DFT results

Formula  Space group  System  Functional  Remark  Result  measured
Li4SiO4  C2  -  hybrid DFT (HSE06)  -  theoretical band-gap energy 7.1 eV  -
rubidium silver arsenide (RbAg2As)  I41/amd  -  DFT (r2SCAN)  -  E_f -0.2 eV atom⁻¹  -
Ba2IrTaSe6  P-3m1  -  r²SCAN+rVV10  -  E_f -1.4 eV atom⁻¹  -
PaBeGe  P4/nmm  -  DFT (r2SCAN)  the magnetic order is undecided  magnetic moment per atom 0.0 μB/atom  -
sodium strontium gadolinium chloride (NaSrGdCl6)  P3  -  r²SCAN+rVV10  the magnetic order is undecided  magnetic moment per atom 0.8 μB/atom  -
BiOF  Cccm  -  hybrid DFT (HSE06)  -  atomic volume 36 A^3/atom  BiOF (P4/nmm): volume = 14.57 Å³/atom (diffraction)
iron cobalt nickel phosphide (Fe3Co2Ni9P7)  P-6  double counting: fixed, kelvin: 600  PBEsol+DMFT at 600 K with a fixed double counting, paramagnetic  -  DMFT-calculated electronic gap of the paramagnet 0.0 eV; m*/m_band (DMFT) 2.0; Sommerfeld constant per formula unit calculated within DMFT 90.7 mJ/(mol K²); maximum persistent local magnetic moment along one axis in the paramagnetic state (DMFT) 0.8 Bohr magnetons; maximum root-mean-square z component of the instantaneous local moment in DMFT 1.88 Bohr magnetons  -
calcium cadmium phosphide (Ca2CdP2)  Cmc21  -  r²SCAN+rVV10  -  atomic volume 23 A^3/atom  volume = 23.95 Å³/atom (296 K, diffraction)
La2CuMnO6  I4/m  -  DFT (r2SCAN)  -  ρ 7.05 g cm⁻³; energy of cohesion 5.90 eV atom⁻¹; N(EF) 0.08 per eV per atom  -
ordered BiSbTe0.5S2.5  P-1  -  r²SCAN+D4  -  magnetic moment per atom 0.0 μB/atom  -
cesium manganese sulfide (CsMnS2)  P-1  -  DFT (r2SCAN)  -  atomic volume 31 A^3/atom  -
EuCuScTe3  Cmcm  -  r²SCAN+rVV10  -  theoretical smallest direct gap 0.12 eV  -
ScIn2Sn  P4/mmm  no spin  DFT (r2SCAN)  -  ρ 7.02 g cm⁻³; energy of cohesion 3.37 eV atom⁻¹; N(EF) 0.45 per eV per atom  -
Ag2MgGeS4  I-42m  -  G0W0@r²SCAN (with r²SCAN's spin-orbit coupling added)  -  theoretical difference between the direct and fundamental band gaps (G0W0+SOC) 0.00 eV  -
Hg2AlF4  I4/mmm  -  DFT (PBE)  -  E_f -2.3 eV atom⁻¹  -
thallium copper zirconium telluride (TlCuZrTe3)  Cmcm  -  hybrid DFT (HSE06)  -  theoretical smallest direct gap 0.36 eV  -
sodium bismuth oxide (NaBiO2)  Ibam  -  DFT (r2SCAN)  -  atomic volume 18 A^3/atom  NaBiO2 (C2/c): volume = 15.60 Å³/atom (diffraction)
Mg3SiS4I2  C2  -  DFT (r2SCAN)  -  atomic volume 27 A^3/atom  -
Ta-Zn compound Ta5Zn18  P4/mmm  non-spin-polarized  DFT (r2SCAN)  -  E_f 0.0 eV atom⁻¹  -
VNi2  Fd-3m  -  DFT (r2SCAN)  -  magnetic moment per atom 0.6 μB/atom  -
cesium nickel selenide (Cs2Ni3Se4)  Fmmm  -  DFT (r2SCAN)  -  reaction energy for loss of selenium as a solid 1.07 eV atom⁻¹; first-step mass loss due to Se release 31.3 %  -
RbCuGe2S5  P2221  -  r²SCAN+rVV10  -  magnetic moment per atom 0.0 μB/atom  -
rubidium lithium chromium oxide (RbLiCrO4)  P63  -  r²SCAN+rVV10  -  E_f -2.2 eV atom⁻¹  -
Sc3Zr  Pm-3m  -  DFT (PBE)  -  ρ 3.93 g cm⁻³; decomposition energy (negative if stable) 51 meV per atom; energy of cohesion 4.60 eV atom⁻¹; N(EF) 1.61 per eV per atom  -